LaIrSn in Pnma / r2SCAN meta-GGA / V/N: 23 A^3/atom
Rb2Tl2PdO6 in C2/m / r2SCAN meta-GGA / V/N: 17 A^3/atom
PdCu2Ga8 in C2/m / r2SCAN meta-GGA / V/N: 16 A^3/atom
NaPuCl6 in Fm-3m / r2SCAN+rVV10 / V/N: 37 A^3/atom
ordered KMg0.5Hg0.5I3 in P1 / r2SCAN+rVV10 / V/N: 43 A^3/atom
pyrite-type CdS2 / r2SCAN meta-GGA / V/N: 21 A^3/atom
LiAg2PSe4 in I-4 / r2SCAN meta-GGA / V/N: 24 A^3/atom
K2NaV5O14·5H2O in P-1 / r2SCAN meta-GGA / V/N: 11 A^3/atom; vs observed: volume 11.33 Å³/atom (298 K, diffraction)